First-principles data

Crystal & Space group & System & Method & Remark & Result & observed \\
\hline
rhombohedral Sn2SeTe & R-3m & - & PBE & - & shear modulus (Hill average) 28.46 GPa; Young's modulus (Hill average) 70.44 GPa; elastic constant C11 80.99 GPa; elastic constant C12 21.37 GPa; elastic constant C13 32.74 GPa; elastic constant C33 66.78 GPa & - \\
inverse perovskite Ti3InC & - & - & PBEsol & - & density 6.069 g/cm³; mean distance to the nearest neighbour 2.273 Å; lattice constant a 4.198 Å; mean distance from the In site to its 12 nearest neighbours 2.969 Å & a = 4.199 Å (perovskite) \\
MnZnTe2 & R3m & - & PBEsol & not the ground state & net magnetic moment 1.2 μB/atom & - \\
rock-salt germanium carbide & - & -1.5% (001) biaxial strain & LDA & - & calculated band gap 0.0 eV & - \\
trigonal Pb3ZrTi2Se9 & P-3m1 & - & PBE & - & volume 28 Å³/atom & - \\
orthorhombic Sn2GeSi5 & Cmm2 & - & PBEsol & - & formation energy 0.1 eV/atom & - \\
zinc-blende cadmium monosulfide & - & - & PBE+D3 & without LO-TO splitting & highest zone-center phonon frequency 248 cm-1 & CdS (F-43m): highest zone-centre phonon = 246 cm⁻¹ (film, 4.1 nm, 100 K, in situ resonant Raman) \\
zinc-blende boron monophosphide & F-43m & - & PBEsol & without LO-TO splitting & highest zone-center phonon frequency 811 cm-1 & highest zone-centre phonon = 794 cm⁻¹ (zinc blende, 300 K, Raman scattering) \\
Mg2CrO4 & I4/mmm & - & PBE & - & volume 11 Å³/atom & - \\
diamond cubic Si & Fd-3m & - & HSE06 & - & calculated band gap 1.3 eV & band gap = 1.12 eV (cubic, 298 K) \\
rhombohedral Nb2Zr3O10 & R-3m & under 2 GPa & MACE-MPA-0 (machine-learned potential) & - & volume 11 Å³/atom & - \\
rhombohedral Zn2SeTe & R3m & - & RPBE & - & volume 27 Å³/atom & - \\